First-principles data

C₁₆H₁₁ClO in P1, no. 1, ε_[010] = +0.75%, uniaxial | r²SCAN+D3(BJ) (remark: doubtful: the cell may not be fully relaxed) | conduction-band effective mass: 5.88 mₑ
NbMo₂O₈ in C2/m, no. 12 | r²SCAN | mean density of states in a window of roughly ±0.4 eV centred on E_F: 0.226 states/eV per atom
BaSn3S4 in Cmmm, on the lattice of BaPb3S4 | r²SCAN | avg. NN distance r_NN: 3.004 Å | Sn-site bond length averaged over the 6 nearest neighbours: 3.019 Å
SnGe₇C₂ in I-4m2, no. 119, ε_[100] = +0.75%, uniaxial | r²SCAN | E_strained − E_unstrained: 0.275 meV per atom | σ (uniaxial, tension positive): 0.659 GPa
CO₂ in Pbcn, no. 60, P = 1.5 GPa | PET-MAD-S 1.6+D3(BJ) (machine-learned potential) | atomic volume: 13 Å³ per atom [measured: CO2 (Pa-3) at ambient pressure: volume = 14.82 Å³/atom (150 K, diffraction)]
Pd₃In₂ in P-3m1, no. 164 | PET-OMat-S (machine-learned potential) | formation energy: -0.4 eV/atom
TaCoNiPt in F-43m, no. 216 | RPA@r²SCAN | formation energy: -0.3 eV/atom
Pb₃ZrTi₂O₉ in Cmmm, no. 65, P = 6 GPa | vdW-DF3-opt1 | atomic volume: 12 Å³ per atom
Hf₂VPb in P4/mmm, no. 123 | HSE | mean density of states in a window of roughly ±0.2 eV centred on E_F: 0.449 states/eV per atom | mean carrier speed at the Fermi energy: 5.571 10⁵ m/s
BiGa₂AlN₄ in I-4, no. 82 | GGA-PBEsol (remark: doubtful: the cell is unstable against strain in DFT) | elastic constant C11: 222.5 GPa | elastic constant C12: 122.9 GPa | elastic constant C13: 128.5 GPa | elastic constant C33: 189.8 GPa | elastic constant C44: -1.68 GPa
CdAl₂SnO₆ in P-3m1, no. 164, biaxial ε_∥ = -1%, (0001) plane | r²SCAN+D3(BJ) | computed band gap E_g: 0.0 eV
CsKNa2Mg4As4 in I4mm | HSE (remark: doubtful) | harmonic average of the effective mass of holes over crystal directions: 0.610 mₑ
InSnCrF₆ in P3, no. 143 | rVV10 | elastic constant C44: 13.53 GPa | highest spin magnetic moment among all atomic sites: 2.492 μB | Hill-averaged Poisson ratio: 0.275
Ba4TiRuO8 in Cmmm | MACE-MPA-0 (machine-learned potential) | formation energy: -2.6 eV/atom
TiRuNi₂Si₅ in P3m1, no. 156 | WC (remark: doubtful: it includes the strain energy of another functional's geometry) | formation energy: -0.5 eV/atom
Ti2Nb4Mo8AlAg in C2/m, +0.8% uniaxial strain along [100] | r²SCAN | length of lattice vector a: 15.06 Å | lattice constant b: 4.498 Å | cell parameter along the c axis: 7.796 Å | volumetric mass density: 8.746 g cm⁻³ | avg. NN distance r_NN: 2.720 Å | minimum distance from Al to its nearest neighbors: 2.768 Å
NdNi₄Cu in Cmmm, no. 65, biaxial ε_∥ = -1.5%, (001) plane | GGA-PBEsol | atomic volume: 13 Å³ per atom
Sr₂Cr₂O₅ in Pmmm, no. 47, without spin polarization | LDA | computed band gap E_g: 0.0 eV
Sr2Cu3O5 in Cmmm, -0.8% uniaxial strain along [100] | r²SCAN | mean density of states in a window of roughly ±0.2 eV centred on E_F: 0.308 states/eV per atom | E_strained − E_unstrained: 0.534 meV per atom | σ (uniaxial, tension positive): -1.551 GPa
Ti3Si2O in C2/m | HSE | mean density of states in a window of roughly ±0.4 eV centred on E_F: 0.395 states/eV per atom
BC₂V₆ in R-3, no. 148, biaxial ε_∥ = +1%, (0001) plane | r²SCAN | strain along the (0001) plane normal: -0.411 %
CoPdZrSi₂ in C2, no. 5 | PET-OMat-S (machine-learned potential) | bulk elastic modulus: 163 GPa
Rb₂GeBr₂I₂ in I4/mmm, no. 139 | HSE | conduction-band effective mass: 0.21 mₑ
Sc4PdAu2Ga in R-3m | WC | computed band gap E_g: 0.0 eV
D03-ordered Fe₃Al, biaxial ε_∥ = +2%, (111) plane | HSE | mean density of states in a window of roughly ±0.2 eV centred on E_F: 0.424 states/eV per atom | degree of spin polarisation around E_F: -42.57 % | highest spin magnetic moment among all atomic sites: 2.859 μB [measured: unstrained Fe3Al (D03, Fm-3m): ordered moment = 2.14 μB (for Fe, the other Fe site, not Fe1)]
VS2H in R3m, on the lattice of NbS2H | r²SCAN+D3(BJ) | elastic constant C33: 18.30 GPa | Hill-averaged Poisson ratio: 0.164
Bi₂O₂Te in I4/mmm, no. 139 | PET-OMAD-S (machine-learned potential) | atomic volume: 20 Å³ per atom
CeGaO₃ in Pm-3m, no. 221 | GGA-PBEsol | atomic volume: 11 Å³ per atom
KReBr₆ in R-3, no. 148, biaxial ε_∥ = -3%, (0001) plane | GGA-PBEsol | total magnetic moment per atom: 0.2 μB/atom
In₄Al₂N₃Sb₃ in P3m1, no. 156 | SCAN | mean density of states in a window of roughly ±0.4 eV centred on E_F: 0.339 states/eV per atom
Ag₂AuAl in P4/mmm, no. 123 | MS1 | atomic volume: 16 Å³ per atom
Sr₃NiO₄ in Pm-3m, no. 221 | GGA-PBEsol (remark: not the ground state) | total magnetic moment per atom: 0.2 μB/atom